At the vdW-DF2 level, AlAs shows a bulk modulus B0 of 57 GPa. In the lab, it shows a bulk modulus of 77 GPa (zincblende).
According to revPBE+D3, MgO has a bulk modulus B0 of 160 GPa. Experimentally, MgO (Fm-3m) has a bulk modulus of 160 GPa (cubic).
At the BLYP level, cubic diamond (C) shows an atomic volume of 5.8 A^3/atom. As measured, it has a volume of 5.67 Å³/atom (283 K, diffraction).
According to r2SCAN-L, SiI4 (Pa-3) has an atomic volume of 45.8 A^3/atom. In experiments on it, the volume is 42.98 Å³/atom (diffraction).
According to LC-ωPBE, marcasite-type RuSb2 (on the r2SCAN structure) has a computed minimum direct energy gap of 5.00 eV. As measured, it has a smallest direct gap of 0.79 eV (orthorhombic marcasite-type, single crystal, along c, infrared reflectivity).
According to r²SCAN, Ba5In4Te4S7 (Imm2) has an atomic volume of 32.4 A^3/atom. As measured, it has a volume of 31.43 Å³/atom (293 K, diffraction).
At the B3LYP level, rock-salt YS (Fm-3m) shows an atomic volume of 21.7 A^3/atom. In experiments on YS (Fm-3m), the volume is 20.65 Å³/atom (diffraction).
According to GGA-PBE, CoSb3 skutterudite has an enthalpy of formation of -0.17 eV per atom. In the lab, it shows a formation enthalpy of -67 kJ/mol (skutterudite).
According to B3LYP, rhombohedral perovskite PrAlO3 has an isotropic modulus of rigidity of 121 GPa, a Young's modulus of a randomly oriented polycrystal of 300 GPa, a Poisson coefficient ν in the isotropic approximation of 0.241, a second-order elastic constant C11 of 360 GPa, a second-order elastic constant C12 of 124 GPa and a second-order elastic constant C13 of 89.4 GPa.
According to GGA-PBEsol, Rb2TeI6 (Fm-3m) has an enthalpy of formation of -0.76 eV per atom.
At the vdW-DF2 level, C14 ScOs2 shows a spin moment at the Os site of 0.00 μ_B.
At the rev-vdW-DF2 level, gillespite I (BaFeSi4O10) shows a cell length a of 7.553 angstrom and a c of 16.238 angstrom. In experiments on BaFeSi4O10 (P4/ncc), a = 7.516, c = 16.077 Å (diffraction).
At the BLYP level, tetragonal perovskite BaTiO3 shows a cell length a of 3.970 angstrom and a c of 4.567 angstrom. Measurements on BaTiO3 (P4mm) find a = 4.01 Å.
At the G₀W₀@HSE06 level, K3SmAs2S8 (C2/c) (on the r2SCAN+rVV10 structure) (remark: 4f levels left out) shows a computed minimum direct energy gap of 3.98 eV. In the lab, it shows a band gap of 2.2 eV (UV/vis/NIR spectroscopy).
According to revPBE, portlandite (Ca(OH)2) has a computed minimum direct energy gap of 3.97 eV.
According to B3LYP, LiNb3O8 (P21/c) has an enthalpy of formation of -2.91 eV per atom.